Calculated properties

We ran SG4 on Au2Ni6La4SiGe7 in I-42m and found that its average volume per atom is 17.3 Å³/atom.
We ran DFT (r2SCAN) on NbMo2VS8 in P2/m and found that its average volume per atom is 17.7 Å³/atom.
When AgLi3I4 in Amm2 is calculated with DFT (PBEsol), the average volume per atom is 32.1 Å³/atom.
When Sn4PbSe5 in C2/m is calculated with DFT (r2SCAN), the average volume per atom is 27.7 Å³/atom.
We ran DFT (PBEsol) on Ni3ZrGe2Si2 in Pm and found that its average volume per atom is 13.9 Å³/atom.
We ran DFT (PBEsol) on Mg2LaTaO6 in R-3 (at 7.5 GPa) and found that its average volume per atom is 12.2 Å³/atom.
When phosphorus pentaiodide (PI5) in P4/nmm is calculated with r2SCAN+D3(BJ), the average volume per atom is 40.0 Å³/atom.
When Ga4B2N4AsP in Cm is calculated with DFT (PBEsol), the average volume per atom is 11.8 Å³/atom.
When FeMn in Pmma is calculated with DFT (PBEsol) (remark: doubtful), the average volume per atom is 10.1 Å³/atom.
We ran SOGGA on Ni7PdPtMn3 in Pmmm (P = 6 GPa) and found that its average volume per atom is 11.2 Å³/atom.
We ran DFT (LDA) on sodium carbide (NaC) in Fm-3m and found that its average volume per atom is 14.9 Å³/atom. Experimentally, NaC (I41/acd) has a volume of 18.29 Å³/atom (diffraction).
When In4CdLi3La4Mg4 in P-43m is calculated with DFT (PBEsol), the average volume per atom is 24.7 Å³/atom.